First-principles data

Compound; Space group; System; Method; Remark; Result; measured
TiN (titanium(III) nitride); P-6m2, No. 187; -; DFT-HSE06; -; volume 9.7 Å³ per atom; TiN (Fm-3m): volume = 9.51 Å³/atom (diffraction)
YScIn2N4; P4/mmm; +3.6% biaxial strain in the (001) plane; PET-OMAD-S (machine-learned potential); -; volume 13.4 Å³ per atom; -
MgS2SeZn2; P3m1, No. 156; -1% isotropic strain within the (0001) plane; PET-OMat-S (machine-learned potential); -; volume 22.0 Å³ per atom; -
Co5AlIn2; I4/mmm; -; DFT-PBEsol; doubtful: the cell and its end members may not have kept one structure; energy of mixing from Co5Al3 and Co5In3 in the Im-3m structure 51.27 meV/atom; -